DFT results

| Formula | Symmetry | Case | Method | Remark | Result | experiment |
|---|---|---|---|---|---|---|
| Sr3MgIn2 | P4/mmm | - | r²SCAN | - | V/N 35 Å³ per atom | - |
| TiSiGe | P2/c | (001) slab, 8.4 Å thick | r2SCAN+rVV10 | - | density of electronic states g(E) within roughly 0.2 eV on either side of the Fermi level 0.612 states/eV per atom | - |
| Hf3PtS8 | P2/m | ultrathin sheet, 1L | TASK | - | conduction-band effective mass 0.66 m_0 | - |
| TiGeTe6 | C2/m | ultrathin sheet, 2-layer slab | r2SCAN+D3(BJ) | - | theoretical bandgap energy 0.5 eV | - |
| Pd2Au2AgCu2 | C2/m | (001) slab, 17.7 Å thick | PBEsol | - | E_vac − EF 4.9 eV | - |
| Ti2TaSn | P4/mmm | (110) surface, 4.8 Å film | r²SCAN | - | mean NN distance 2.729 Å; separation of the film's two opposite outermost atomic planes 3.146 Å; minimum nearest-neighbour distance 2.659 Å | - |
| Mo4Ru5Rh3Co4 | Fmm2 | - | HSE06 | - | V/N 13 Å³ per atom | - |
| In2AlGa2As4Bi | C222_1 | - | optB88-vdW | doubtful: it includes the strain energy of another functional's geometry | formation enthalpy -0.2 eV atom⁻¹ | - |
| Ag3Pt2Cu3 | C2/m | - | PET-OMat-S (machine-learned potential) | - | V/N 15 Å³ per atom | - |
| Ir8Co | I4/mmm | neutral antisite cobalt on the iridium sublattice (Co_Ir) (next to 2 Co and 10 Ir), 27-atom host supercell, Ir-rich regime | r²SCAN | - | energy of formation -0.8 eV | - |
| MgCdSeTe | R3m | - | MS-B86bl | - | V/N 31 Å³ per atom | - |
| Ti2Mo4Si5 | C2/c | Al substituting for Si (next to 6 Mo, 3 Si and 1 Ti), 1 in 20 | r2SCAN+SOC | doubtful: it includes the strain energy of another functional's geometry | substitution energy 0.3 eV | - |
| Sn3GeS4Se4 | Pm | - | r2SCAN+D3(BJ) | - | V/N 24 Å³ per atom | - |
| ordered Ta0.5Nb0.5N | P3m1 | - | MACE-MPA-0 (machine-learned potential) | - | formation enthalpy -1.1 eV atom⁻¹ | - |
| Fe5Si3 | P6_3/mcm | - | PBEsol+SOC | - | density of electronic states g(E) within roughly 0.4 eV on either side of the Fermi level 0.940 states/eV per atom; largest atomic spin magnetic moment 1.810 μ_B; maximum absolute site-resolved orbital moment m_orb 0.044 μ_B | ordered moment = 1.05 μB (Mn5Si3 type, for Fe, one of two inequivalent Fe sites) |
| Mg3ZnSe3Te | Pmm2 | - | PBEsol | - | conduction-band effective mass 0.16 m_0 | - |
| BaPb3S4 | P4/mmm | - | HSE06 | - | lattice parameter along the a axis 4.311 Å; unit-cell parameter c 12.14 Å; mass per unit volume 6.530 g cm⁻³; mean NN distance 2.973 Å; average distance from S to its 6 nearest neighbors 3.044 Å | - |
| ScPtIn2 | Cmcm | Ag substituting for In, 1 in 16 | r2SCAN+SOC | - | density of electronic states g(E) within roughly 0.4 eV on either side of the Fermi level 0.373 states/eV per atom | - |
| ReWCr10 | P-1 | - | SCAN+rVV10 | - | density of electronic states g(E) within roughly 0.4 eV on either side of the Fermi level 0.757 states/eV per atom | - |
| HgZn2S3 | P3m1 | (11-20) surface, 3.9 Å film | r²SCAN | - | ionization potential 6.2 eV | - |
| Co3NiGe8 | C2 | neutral germanium vacancy defect (Vac_Ge) (site 2 of 4), calculated in a cell of 36 atoms | PBEsol | - | density of electronic states g(E) within roughly 0.4 eV on either side of the Fermi level 0.450 states/eV per atom | - |
| Ag (metallic silver) | - | (311) slab, 15.9 Å thick | HSE06 | - | theoretical bandgap energy 0.0 eV | bulk Ag (Fm-3m): band gap = 0 eV (a metal, no gap) |
| ordered ZnS0.25Se0.75 | P3m1 | (11-20) slab, 3.9 Å thick | HSE06 | - | ionization potential 6.7 eV | - |
| WIr2Ga | P4/mmm | - | PET-OMAD-S (machine-learned potential) | - | minimum optical phonon frequency ω_min at the Γ point (imaginary modes negative) 98.98 cm-1 | - |
| CuCd6InO8 | P-42m | neutral Cd vacancy (site 3 of 3), 32-atom cell | r²SCAN | - | density of electronic states g(E) within roughly 0.4 eV on either side of the Fermi level 0.138 states/eV per atom; spin polarization near the Fermi level -68.89 %; M_tot per cell 2.138 μ_B; largest atomic spin magnetic moment 0.648 μ_B | - |
| MgRh3B | Amm2 | neutral antisite magnesium on the rhodium sublattice (Mg_Rh) (14-fold site), relative to the pure elements, supercell of 30 atoms | WC | doubtful: it includes the strain energy of another functional's geometry | energy of formation 0.7 eV | - |
| Ti6Ni7Al16 | Fm-3m | neutral antisite nickel on the aluminum sublattice (Ni_Al) (12-fold site), relative to the pure elements, supercell of 29 atoms | BEEF-vdW | - | energy of formation 0.3 eV | - |
| Sn5PbSiO8 | P1 | close pair | LC-ωPBE | doubtful: it includes the strain energy of another functional's geometry | pair interaction energy (negative = attractive) -0.491 eV | - |
| Sc2Hf3N4 | P-3m1 | (10-11) slab, 10.8 Å thick | r2SCAN+D3(BJ)-ATM+SOC | - | E_vac − EF 3.4 eV | - |
| YFe2GeP | I4mm | - | PBEsol+SOC | - | density of electronic states g(E) within roughly 0.2 eV on either side of the Fermi level 0.605 states/eV per atom | - |
| Sc4InAl | - | (11-20) film, about 7 Å thick, with Ga for the outermost Al | PBEsol | - | density of electronic states g(E) within roughly 0.2 eV on either side of the Fermi level 1.406 states/eV per atom | - |
| Ru2Pt2CuAgAl12 | I4mm | - | r²SCAN | - | mass per unit volume 5.817 g cm⁻³; mean NN distance 2.513 Å; lattice parameter along the a axis 6.020 Å; unit-cell parameter c 17.13 Å; average distance from Cu to its 10 nearest neighbors 2.606 Å; average distance from Ag to its 10 nearest neighbors 2.670 Å | - |